Calculated properties

Within PBEsol, the (010) facet of Ag1 Ni2 Sn1 (Ama2, no. 40) (9.6 Å film) is found to have a density of states within about 0.2 eV of the Fermi level of 0.786 states/eV per atom.
Nitrogen-site carbon (CN) in Al2 Ga1 In1 N4 (P-42c, no. 112) (1 in 16) was studied in AM05, where its calculated widest gap near the Fermi level equals 1.405 eV and its calculated gap between filled and empty levels equals 0.000 eV.
Within PBEsol, the (11-20) facet of Al1 As1 In1 Sb1 (P3m1, no. 156) (8.6 Å film) is found to have an ionization potential of 5.00 eV.
Within r2SCAN, neutral antisite zirconium on the hafnium sublattice (ZrHf) in Hf1 Mo1 N4 Zr2 (P3m1, no. 156) (32-atom cell) is found to have a density of states within about 0.4 eV of the Fermi level of 0.502 states/eV per atom.
Within HSE06, InGa5PAs5 (Pm) is found to have a calculated widest gap near the Fermi level of 1.247 eV and a calculated gap between filled and empty levels of 1.247 eV.
Within HSE06, the (100) facet of Ga4 P3 Sb1 (I-42m, no. 121) (8.4 Å film) (remark: doubtful: the cells may differ in a second way, such as a distortion that only some of them made, so their differences needn't come from the stated change) is found to have an ionization potential of 4.90 eV.
A neutral zinc self-interstitial (Zn_i) in Ba2 In2 Zn3 (C2/m, no. 12) (28-atom cell, from the pure elements) was studied in PBEsol, where its defect formation energy equals 0.02 eV.
A neutral palladium-site vacancy (VPd) (site 3 of 5) in Pd12 Ti3 Zr1 (P4/mmm, no. 123) (32-atom cell) was studied in r2SCAN, where its mean outward shift of the defect site's first shell of neighbours equals -0.045 Å and its largest shift of a host atom equals 0.077 Å.
Within r2SCAN+rVV10, the (110) facet of Co1 Mg1 Ru1 Si1 (F-43m, no. 216) (10.3 Å film) is found to have a work function of 4.33 eV.
Mo1 Pd2 Pt12 V1 (I4/mmm, no. 139) was studied in HSE06, where its bulk modulus equals 265 GPa.
Substitutional indium (InW) (12-fold site) in W (Pm-3n, no. 223) (1 in 32) was studied in r2SCAN+SOC, where its density of states within about 0.4 eV of the Fermi level equals 0.458 states/eV per atom.
Within SevenNet-l3i5 (machine-learned potential), the (100) facet of D022 TaNi3 (I4/mmm, no. 139) (7.2 Å film) is found to have a surface energy of 2.00 J/m².
Within r2SCAN, neutral antisite phosphorus on the arsenic sublattice (PAs) (site 1 of 4) in As4 Ga7 P3 (Imm2, no. 44) (28-atom cell, from the pure elements) is found to have a defect formation energy of -0.13 eV.
A nanosheet of In1 S1 Sb3 Te5 (Cm, no. 8) (2 layers) was studied in r2SCAN+D3(BJ), where its cleavage energy equals 0.33 J/m².
Within r2SCAN, a neutral rhodium-site vacancy (VRh) (site 3 of 3) in Cu1 Rh4 Sb3 Sr2 (P-4m2, no. 115) (30-atom cell, from the pure elements) is found to have a defect formation energy of 0.59 eV.
The (100) facet of Sn1 Ti1 Zr1 (I4/mmm, no. 139) (4.0 Å film) was studied in r2SCAN (remark: doubtful), where its surface energy equals 1.79 J/m².
A neutral Ni vacancy in KNa2NiO2 (I4/mmm) (30-atom cell, from the pure elements) was studied in LDA (remark: doubtful: it includes the strain energy of another functional's geometry), where its defect formation energy equals 1.23 eV.
Within r2SCAN, a neutral zinc-site vacancy (VZn) in Nb1 Pd6 Zn1 (P4/mmm, no. 123) (32-atom cell, from the pure elements) is found to have a defect formation energy of 2.63 eV.
Cd2 S1 Se1 Te2 Zn2 (P-4, no. 81) was studied in LDA (remark: doubtful: it includes the strain energy of another functional's geometry), where its energy of formation equals -0.48 eV per atom.
Within HSE06, SnGe5 (Pmm2) is found to have a density of states within about 0.4 eV of the Fermi level of 0.021 states/eV per atom.
Ag1 Mo5 Nb1 Pt1 (Pmm2, no. 25) was studied in r2SCAN+SOC, where its density of states within about 0.4 eV of the Fermi level equals 0.953 states/eV per atom.
Within r2SCAN+SOC, the (001) surface of Ca8Y (I4/mmm) (10.9 Å film) (remark: doubtful) is found to have a density of states within about 0.2 eV of the Fermi level of 1.170 states/eV per atom.
Within r2SCAN, gadolinium-site tantalum (Ta_Gd) in Gd1 O4 V2 (I4_1/amd, no. 141) (1 in 4) (remark: not the ground state; doubtful: it includes the strain energy of another functional's geometry) is found to have a substitution energy of 5.44 eV.
Within HSE06, nitrogen-site sulfur (SN) in Hf1 La1 N1 O2 (I2_12_12_1, no. 24) (1 in 6) is found to have a calculated widest gap near the Fermi level of 3.287 eV and a calculated gap between filled and empty levels of 0.000 eV. As measured, undoped Hf1 La1 N1 O2 (Pnma) has a band gap of 3.35 eV.
A neutral nickel-site vacancy (VNi) (site 5 of 5) in As1 Mn1 Ni14 (P4/mmm, no. 123) (32-atom cell) was studied in r2SCAN, where its density of states within about 0.4 eV of the Fermi level equals 0.959 states/eV per atom, its spin polarisation near the Fermi level equals -63.20 %, its net spin moment of the cell equals 24.43 μB and its largest spin moment on one atom equals 3.722 μB.
Ba2 Ca1 O6 Ru1 (Fm-3m, no. 225) was studied in r2SCAN (remark: not the ground state), where its lattice constant a equals 8.343 Å, its density equals 5.853 g/cm³, its mean distance to the nearest neighbour equals 2.156 Å and its shortest distance between two atoms equals 1.913 Å.
Within HISS, Br6 Cs2 Mn1 Sr1 (P-3m1, no. 164) is found to have a largest spin moment on one atom of 4.710 μB.
Within r2SCAN+SOC, Ag3 Au2 Pd2 (C2/m, no. 12) is found to have an energy of formation of -0.12 eV per atom.
The (001) surface of LaVO4 (I41/a) (11.9 Å film) was studied in r2SCAN+D3(BJ)-ATM, where its ionization potential equals 7.06 eV.
Within MACE-MPA-0 (machine-learned potential), In2 Sb1 Te1 (P4/mmm, no. 123) is found to have an elastic constant C44 of 16.05 GPa, a Poisson's ratio (Hill average) of 0.307, a longitudinal speed of sound in a polycrystal of 3.343 km/s, a transverse speed of sound in a polycrystal of 1.763 km/s and an elastic Debye temperature of 189.8 K.
Within PBEsol, the (101) facet of Mg5 Ni1 Pd4 (P4/mmm, no. 123) (11.8 Å film) is found to have a calculated band gap of 0.00 eV.
Ba1 Sr1 (P6_3/mmc, no. 194) was studied in r2SCAN, where its lattice constant a equals 4.395 Å and its lattice constant c equals 14.55 Å.